Calculated properties

With r²SCAN+D3, we obtain for GaTb4SbS9 (Aea2) a volume of 21.7 Å³/atom. Experimentally, it has a volume of 21.94 Å³/atom (293 K, diffraction). With DFT-HSE06, we obtain for BaLa2ZnO5 (I4/mcm) a volume of 15.3 Å³/atom. In experiments on it, the volume is 15.37 Å³/atom (diffraction). Calculations on SrGeO3 (Pm-3m) with DFT-HSE06 yield a volume of 10.9 Å³/atom. Experiment gives SrGeO3 (C2/c) a volume of 15.91 Å³/atom (293 K, diffraction). With MS2, we obtain for Li2WO3(TeO3) (P21/c) a volume of 12.0 Å³/atom. In the lab, it shows a volume of 12.21 Å³/atom (293 K, diffraction).